First-principles data

| compound | space group | case | expt. | functional | result |
|---|---|---|---|---|---|
| LaOH | R-3m | - | - | r²SCAN | calculated lowest direct bandgap 3.965 eV |
| Mg3BN3 | P4/mmm | at 15 GPa | - | B1WC | calculated lowest direct bandgap 1.424 eV |
| trigonal InGa$_{5}$PAs$_{5}$ | P3m1, no. 156 | - | - | r2SCANh+SOC | calculated lowest direct bandgap 0.991 eV |
| trigonal MgZn$_{5}$S$_{4}$Se$_{2}$ | P3m1, no. 156 | -1% (0001) biaxial strain | - | HSE06 | calculated lowest direct bandgap 2.785 eV |
| SrCu2O2 | I41/amd | - | band gap 3.2 eV (p-type) | HSE06 | calculated lowest direct bandgap 3.210 eV |
| tetragonal ordered RbBa$_{0.5}$Sr$_{0.5}$Sb | P-4m2, no. 115 | - | - | HSE06 | calculated lowest direct bandgap 1.610 eV; orientationally averaged effective hole mass (harmonic average) 1.088 m_0 |
| orthorhombic BaMg$_{3}$O$_{4}$ | Cmmm, no. 65 | - | - | PBEsol | calculated lowest direct bandgap 2.329 eV |
| tetragonal ordered LiCl$_{0.5}$I$_{0.5}$ | I-42d, no. 122 | +1.5% (001) biaxial strain | - | evGW0@PBEsol | calculated lowest direct bandgap 6.782 eV |
| tetragonal Mg$_{2}$PAt | I-42d, no. 122 | - | - | TASK | calculated lowest direct bandgap 3.671 eV |
| Mg2SSe | R-3m | -2% biaxial strain in the (0001) plane | - | PBEsol | calculated lowest direct bandgap 2.714 eV |
| tetragonal Al$_{2}$B$_{3}$N$_{5}$ | I-4m2, no. 119 | - | - | HSE06 | calculated lowest direct bandgap 4.656 eV |
| GaAlB2N4 | Cm | - | - | SCAN | calculated lowest direct bandgap 4.095 eV |
| tetragonal Ga$_{2}$AlBN$_{4}$ | P-42m, no. 111 | [100], [001] shear strain component = +1.5% | - | HSE06 | calculated lowest direct bandgap 4.263 eV |
| tetragonal Na$_{3}$Hg$_{2}$In$_{3}$Te$_{8}$ | P-4, no. 81 | at p = 1.5 GPa | - | r2SCAN+SOC | calculated lowest direct bandgap 0.797 eV |
| hexagonal zinc telluride | P6$_{3}$mc, no. 186 | [0001], [1-100] shear strain component = +3.38% | ZnTe (P63mc): band gap 2.3 eV (nanostructure, micro-photoluminescence of single nanowires at room temperature) | evGW0@r2SCAN | calculated lowest direct bandgap 2.550 eV |
| monoclinic Bi$_{2}$Ge$_{2}$O$_{7}$ | C2/m, no. 12 | lattice fixed to that of Bi$_{2}$Si$_{2}$O$_{7}$ | - | PBEsol | calculated lowest direct bandgap 1.930 eV |
| orthorhombic zinc silicon nitride | Pna2$_{1}$, no. 33 | - | - | HISS | calculated lowest direct bandgap 6.095 eV |
| orthorhombic Sc$_{2}$S$_{2}$Se | Immm, no. 71 | +2% strain applied along the [001] axis | - | HSE06 | calculated lowest direct bandgap 2.658 eV |
| Hf2SnPtSe8 | P3m1 | - | - | HISS | calculated lowest direct bandgap 1.974 eV |
| CaLa2Se4 | Fd-3m | - | - | r²SCAN | calculated lowest direct bandgap 2.679 eV |
| monoclinic SrCuLaSe$_{3}$ | P2$_{1}$/m, no. 11 | - | - | TASK | calculated lowest direct bandgap 1.412 eV |
| AuCa2N | #160 | - | - | HSE06 | calculated lowest direct bandgap 1.215 eV |
| GaAlAsSb | Pmc21 | - | - | HSE06 | calculated lowest direct bandgap 0.939 eV |
| CuScSi2O6 | R32 | - | - | HSE06 | calculated lowest direct bandgap 3.350 eV |